First-principles data

crystal & symmetry & case & theory & cell volume per atom [A^3/atom] & measured \\
\hline
monoclinic PdPtGe$_{2}$ & P2$_{1}$/m & [010] axis strained uniaxially by -3% & GGA-PBEsol & 16 & - \\
NiPt2 & Fm-3m & - & GGA-PBEsol & 15 & - \\
tetragonal ordered K$_{0.5}$Rb$_{0.5}$H & P4/mmm & - & vdW-DF-C09 & 20 & - \\
rhombohedral EuCO$_{3}$ & R3m & at a pressure of 12 GPa & GGA-PBE & 11 & - \\
orthorhombic NiFeB & Ima2 & [010] axis strained uniaxially by +1.2% & GGA-PBEsol & 9 & - \\
Ga3Al3Sb4As2 & Pmm2 & - & GGA-PBEsol & 27 & - \\
wurtzite AlN & P6$_{3}$mc & at a pressure of 3 GPa & CHGNet 0.3.0 (machine-learned potential) & 10 & AlN (P63mc) at ambient pressure: volume = 10.43 Å³/atom (diffraction) \\
monoclinic ordered NiGe$_{0.5}$Si$_{0.5}$ & P2$_{1}$/m & [010] axis strained uniaxially by +2% & GGA-PBE & 13 & - \\
monoclinic Si$_{2}$CO$_{6}$ & C2 & - & DFT-LDA & 10 & - \\
Ni4N & Pm-3m & -1% biaxial strain in the (110) plane & GGA-PBE & 10 & - \\
TiO2 & Pnma & - & GGA-PBE & 17 & TiO2 (P42/mnm): volume = 10.39 Å³/atom (300 K, diffraction) \\
orthorhombic Bi$_{4}$Ga$_{4}$CdNi & C222 & - & PET-OMat-S (machine-learned potential) & 26 & - \\
scheelite-type NaO$_{4}$I & - & at a pressure of 12 GPa & MACE-MPA-0 (machine-learned potential) & 12 & NaO4I (I41/a) at ambient pressure: volume = 14.18 Å³/atom (diffraction) \\
antifluorite Li$_{2}$O & - & ε$_{biax}$ = -0.8% in the (111) plane & GGA-PBEsol & 8 & unstrained Li2O (Fm-3m): volume = 8.22 Å³/atom (diffraction) \\
Ti2GeSi & P4/mmm & at 8 GPa & GGA-PBE & 14 & - \\
monoclinic ordered Sn$_{0.25}$Si$_{0.25}$Ge$_{0.5}$ & Pm & ε$_{biax}$ = +1.5% in the (100) plane & SevenNet-0 (machine-learned potential) & 26 & - \\
tetragonal PtGeSeTe & P4/mmm & - & PET-OMat-S (machine-learned potential) & 22 & - \\
rhombohedral ordered Ge$_{0.2}$Si$_{0.8}$ & R3m & [0001] axis strained uniaxially by -2% & GGA-PBE & 21 & - \\
Ta2TiNbV2C4 & Pm & - & MACE-MPA-0 (machine-learned potential) & 12 & - \\
cubic HgNa$_{3}$ & Fm$\bar{3}$m & - & DFT-LDA & 23 & - \\
rhombohedral ZnSiN$_{2}$ & R3m & ε$_{biax}$ = -1.6% in the (0001) plane & GGA-PBE & 11 & - \\
tetragonal SnSc$_{2}$La$_{2}$Si & I4mm & ε$_{biax}$ = +0.5% in the (001) plane & GGA-PBE & 28 & - \\
orthorhombic NbZrSi$_{2}$ & Pmmm & - & GGA-PBEsol & 16 & - \\
rhombohedral Zn$_{2}$AsI & R$\bar{3}$m & - & GGA-PBE & 23 & - \\